When HgSO4 [Pmn21] is calculated with PBEsol, the unit-cell parameter a is 6.571 Å, the lattice constant b is 4.819 Å and the unit-cell parameter c is 4.869 Å. As measured, HgSO4 (Pmn21) has a = 6.572, b = 4.778, c = 4.812 Å (diffraction, on the paper's own axes).
When VMgLiO4 [Cmcm, orthorhombic] is calculated with revPBE+D3, the unit-cell parameter a is 5.626 Å, the lattice constant b is 8.578 Å and the unit-cell parameter c is 6.215 Å. In the lab, it shows a = 5.628, b = 8.612, c = 6.238 Å (293 K, diffraction, on the paper's own axes).
We ran PBE0 on L12 Rh3Sc and found that its unit-cell parameter a is 3.884 Å. In the lab, Rh3Sc (Pm-3m) shows a = 3.903 Å (polycrystal).
We ran PBEsol on IrGe [Pnma, orthorhombic] and found that its unit-cell parameter a is 5.545 Å, its lattice constant b is 3.571 Å and its unit-cell parameter c is 6.240 Å. Experimentally, IrGe (Pnma) has a = 5.605, b = 3.484, c = 6.296 Å (orthorhombic MnP-type, Pnma setting, single crystal X-ray diffraction, on the paper's own axes).
When half-Heusler SnNiHf is calculated with vdW-DF3-opt2, the unit-cell parameter a is 6.070 Å. Measurements on it find a = 6.08 Å (half-Heusler, synchrotron powder XRD).
When Li2Mo2O5(SeO3)2 [Pmn21] is calculated with r²SCAN, the unit-cell parameter a is 8.288 Å, the lattice constant b is 16.690 Å and the unit-cell parameter c is 19.266 Å.
When A15 Nb3Al [Pm-3n] is calculated with r²SCAN, the unit-cell parameter a is 5.181 Å. In experiments on it, a = 5.182 Å (polycrystal, X-ray diffraction).
We ran r2SCANh on YAG (Al5Y3O12) [Ia-3d, cubic] and found that its unit-cell parameter a is 11.984 Å. Measurements on it find a = 11.99 Å (293 K, diffraction).
When hexagonal Laves phase Os2Sc is calculated with B3LYP, the unit-cell parameter a is 5.194 Å and the unit-cell parameter c is 8.691 Å. Experiment gives it a = 5.179, c = 8.484 Å (hexagonal Laves C14, MgZn2-type, 300 K, powder XRD).
We ran AM05 on Cr2SiO4 [Fddd, orthorhombic] (remark: it relaxed far from the starting structure) and found that its unit-cell parameter a is 5.796 Å, its lattice constant b is 9.740 Å and its unit-cell parameter c is 10.597 Å. When Cr2SiO4 (Fddd) is measured, a = 5.701, b = 9.585, c = 11.165 Å (diffraction, on the paper's own axes).
When V2AlC MAX phase [P63/mmc] is calculated with SCAN, the unit-cell parameter a is 2.882 Å and the unit-cell parameter c is 13.050 Å. Experimentally, V2AlC (P63/mmc) has a = 2.914, c = 13.141 Å (polycrystal, powder X-ray diffraction).
When Ruddlesden–Popper Sr3Ti2O7 [I4/mmm] is calculated with r2SCAN+rVV10, the unit-cell parameter a is 3.891 Å and the unit-cell parameter c is 20.288 Å. In the lab, it shows a = 3.898, c = 20.341 Å (powder, 300 K, X-ray diffraction).